formula; space group; system; method; remark; result; experiment
AlScYN3; Imm2, no. 44; ε_biax = +3.6% in the (001) plane; DFT-r2SCAN; -; volume 12.3 Å³/atom; -
NiCoFe14; Cmmm, no. 65; ε_biax = +2% in the (001) plane; DFT-PBEsol; -; "density of states within about 0.4 eV of the Fermi level 0.903 states/eV per atom; spin polarisation near the Fermi level -1.12 %; largest spin moment on one atom 2.473 μB; mean in-plane stress, positive in tension 6.534 GPa"; -
NiCo3Fe4; Cmmm, no. 65; ε_biax = -1.5% in the (001) plane; DFT-PBE; -; magnetic moment 2.06 μB/atom; -
W2SeTe3; Imm2, no. 44; -; DFT-PBE; doubtful; electron effective mass 0.47 m_e; -
Sn4S5Se3; Cm; -1.6% biaxial strain in the (001) plane; SevenNet-0 (machine-learned potential); -; "energy relative to the unstrained cell 2.841 meV/atom; mean in-plane stress, positive in tension -1.142 GPa"; -
MoWTaN3; R3, no. 146; ε_biax = -0.75% in the (0001) plane; PET-MAD-S 1.6 (machine-learned potential); without LO-TO splitting; highest zone-center phonon 509 cm-1; -
In5P3Bi2; I-4m2; -; DFT-PBEsol; -; volume 29.9 Å³/atom; -
alpha-titanium aluminum carbide 312; -; -; DFT-PBEsol; -; volume 12.4 Å³/atom; -
Al2GaN3; C222, no. 21; -; LAK; -; electron effective mass 0.31 m_e; -
NiPtRh6; P-6m2, no. 187; -; MACE-MPA-0 (machine-learned potential); -; "elastic constant C44 72.43 GPa; Poisson's ratio (Hill average) 0.327; longitudinal speed of sound in a polycrystal 5.406 km/s; transverse speed of sound in a polycrystal 2.742 km/s; elastic Debye temperature 379.5 K"; -
hexagonal sodium antimonide; P63/mmc, no. 194; ε_biax = +1.2% in the (11-20) plane; DFT-PBEsol; -; "lattice constant a 5.345 Å; lattice constant c 9.543 Å; density 2.707 g/cm³; mean distance to the nearest neighbour 3.120 Å; shortest distance from Na to its first shell of neighbours 3.066 Å; longest distance from Na to its first shell of neighbours 3.508 Å"; "unstrained Na3Sb (Na3As type, P63/mmc): density = 2.67 g/cm³; unstrained Na3Sb (α, hexagonal, P63/mmc): a = 5.36, c = 9.5 Å"
NiPtFe; P3m1, no. 156; ε_biax = +3% in the (0001) plane; EAM (force field); -; volume 12.5 Å³/atom; -
Pt2MoW; Pm, no. 6; -; revTPSS; -; density of states within about 0.2 eV of the Fermi level 0.751 states/eV per atom; -
In3N2As; P3m1, no. 156; -; DFT-PBE; -; volume 19.9 Å³/atom; -
kesterite copper manganese tin sulfide; -; -; RPBE; -; magnetic moment 0.62 μB/atom; Cu2MnSnS4 (I-42m): saturation moment per atom = 0.5875 μB (in a saturating field, 1.4 K, vibrating-sample magnetometry)
ZrAl4C4; P-3m1, no. 164; uniaxial strain ∥ [1-100]: +2%; DFT (LDA); -; density of states within about 0.4 eV of the Fermi level 0.119 states/eV per atom; -
Al2Ga3ScN6; P3m1, no. 156; -; DFT-PBEsol; -; static dielectric constant 10.6; -
GeSi5N8; R-3m, no. 166; ε_biax = -1% in the (0001) plane; PET-OMat-S (machine-learned potential); -; volume 8.6 Å³/atom; -
MgGeO2; P4mm, no. 99; at 1.5 GPa; optB88-vdW; doubtful; hole mass (harmonic mean over directions) 1.827 m_e; -
In5P2As3; C2, no. 5; -; PET-OMat-S+D3(BJ) (machine-learned potential); -; bulk modulus 57 GPa; -
Al5YN6; C2/m, no. 12; -; rev-vdW-DF2; -; calculated smallest direct gap 1.869 eV; -
InGaSe2; P-6m2; on the lattice of InGaS2; PBE+D3(BJ); -; "shear modulus (Hill average) 25.24 GPa; Young's modulus (Hill average) 65.94 GPa; elastic constant C11 102.7 GPa; elastic constant C12 42.57 GPa; elastic constant C13 31.02 GPa"; -
2H delafossite copper indium oxide; -; shear strain of +3.6% between the [11-20] and [0001] directions; vdW-DF-cx; -; "energy relative to the unstrained cell 0.680 meV/atom; shear stress 0.437 GPa"; -
Mo3Ti; R-3m, no. 166; -; PET-OMAD-S (machine-learned potential); -; "elastic constant C44 84.46 GPa; Poisson's ratio (Hill average) 0.355; longitudinal speed of sound in a polycrystal 5.830 km/s; transverse speed of sound in a polycrystal 2.765 km/s; elastic Debye temperature 373.4 K"; -
LaB2C2; P4/mbm, no. 127; +2% (001) biaxial strain, out-of-plane dimension fixed; DFT-PBEsol; -; density of states within about 0.2 eV of the Fermi level 0.215 states/eV per atom; -
alpha-NaOH; Cmcm; -1.5% uniaxial strain along [100]; GW (G0W0@PBE); -; calculated band gap 5.63 eV; -
Zn2CdMgO4; Cm, no. 8; uniaxial strain ∥ [010]: +3%; DFT-PBE; -; calculated band gap 0.96 eV; -
beta-germanium(IV) nitride; P63/m, no. 176; +1.5% (0001) biaxial strain, out-of-plane dimension fixed; PET-OMAD-S (machine-learned potential); -; "energy relative to the unstrained cell 7.495 meV/atom; mean in-plane stress, positive in tension 6.264 GPa"; -
MoGd2C2; Pnma, no. 62; -; PBE+U; -; formation energy -0.23 eV/atom; -
CrMoW2N4; P-3m1, no. 164; uniaxial strain ∥ [0001]: -2%; DFT-r2SCAN; doubtful; volume 9.5 Å³/atom; -
SiC (silicon carbide); P63/mmc, no. 194; -; DFT-r2SCAN; -; "density of states within about 0.2 eV of the Fermi level 0.073 states/eV per atom; energy relative to the R3m structure 860.5 meV/atom"; -
CuZr; R-3m; -; PET-MAD-S 1.6 (machine-learned potential); doubtful: it relaxed to a cell whose proportions differ from the given one's by over 8%; energy relative to the Cm structure 330.9 meV/atom; -